Simulation summary

| Compound | Space group | Case | lab value | Functional | Remark | Calculated electronic band gap [eV] |
|---|---|---|---|---|---|---|
| orthorhombic barium disilicide | - | biaxial ε∥ = -1.6%, (010) plane | unstrained BaSi2 (orthorhombic BaSi2 type, Pnma): band gap = 1.3 eV (300 K, indirect) | PBEsol | - | 0.58 |
| AgHg2GaSe3S | Cm | - | - | MS0 | doubtful: the gap is so narrow that the bands may be crossed or inverted | 0.03 |
| CsRbK2I4 | P2/m | at 1 GPa | - | r²SCAN | - | 4.62 |
| Ba2SrMg2Sb4 | C2/m | - | - | PBEsol | - | 0.00 |
| AgAlCl3Br | P1 | - | - | GW (G₀W₀@HSE06) | - | 6.46 |
| CsGeRbS4Th | P2/m, monoclinic | - | - | WC | - | 1.71 |
| AlAs3Ga2InSb | Amm2, orthorhombic | biaxial ε∥ = +3%, (001) plane | - | HISS+SOC | - | 0.51 |
| CInSc2 | R-3m, rhombohedral | - | - | HSE06 | - | 0.00 |
| GeSn | P3m1, trigonal | - | - | HSE06 | - | 0.00 |
| Cl3F | Cmc21, orthorhombic | at 6 gigapascals | - | HSE06+D3 | - | 3.79 |
| Co2Mg2Y | I4/mmm, tetragonal | - | - | HISS | doubtful: it relaxed to a cell whose proportions differ from the given one's by over 8% | 0.00 |
| Al4PAsSb2 | Cm | - | - | HSE06 | - | 1.14 |
| CuW | Pmmn, orthorhombic | - | - | LDA | - | 0.00 |
| wurtzite boron arsenide | - | under uniaxial strain of -1.5% in the [0001] direction | unstrained BAs (cubic (zinc blende), F-43m): band gap = 1.82 eV (single crystal, 300 K, UV-visible absorption) | r²SCAN | - | 1.21 |
| CoMo3Rh2 | P-6m2, hexagonal | at 8 gigapascals | - | HSE06 | - | 0.00 |
| GaIn2 | C2/m, monoclinic | lattice parameters set to In2Sn values | - | PBEsol | - | 0.00 |
| white tin (tin) | - | +1.6% (100) biaxial strain, out-of-plane dimension fixed | unstrained Sn (I41/amd): band gap = 0 eV (a metal, no gap) | HSE06 | - | 0.00 |
| GeHfMo | Pnma, orthorhombic | under uniaxial strain of +0.5% in the [010] direction | - | r2SCAN+D3(BJ) | - | 0.00 |
| La4Sc | R-3m, rhombohedral | at 2 gigapascals | - | HISS | - | 0.00 |
| Cu2ZnCdV2O8 | C2/m | - | - | LDA | - | 1.11 |
| TiW4 | P-1, triclinic | - | - | PBEsol | - | 0.00 |
| BrHHfTe | R3m, rhombohedral | - | - | DD-RSH-CAM+SOC | - | 2.01 |
| Ti3Ga | I4/mmm | - | - | HISS | - | 0.00 |
| CrB-type nickel monoboride | - | - | band gap = 0 eV (metallic, no gap) | HSE06 | - | 0.00 |
| AlInO6Y2 | P21/c, monoclinic | - | - | HSE06 | - | 5.83 |
| GaInTe4Zn | I-4, tetragonal | - | - | LDA | - | 0.89 |
| HfS4Se2Sn2 | P-3m1, trigonal | - | - | HISS | - | 1.80 |
| LaTaC2 | R-3m | - | - | HSE12 | - | 0.00 |
| TlGaCl5F | P1 | - | - | HSE06 | - | 2.14 |
| Hf2IrO8Ta | Cmm2, orthorhombic | - | - | HSE06 | - | 2.30 |
| HfNi2Si2 | I4/mmm, tetragonal | under uniaxial strain of +1% in the [001] direction | - | HSE06 | - | 0.00 |
| molybdenum | - | +1.6% (110) biaxial strain, out-of-plane dimension fixed | unstrained Mo (Im-3m): band gap = 0 eV (a metal, no gap) | LDA | - | 0.00 |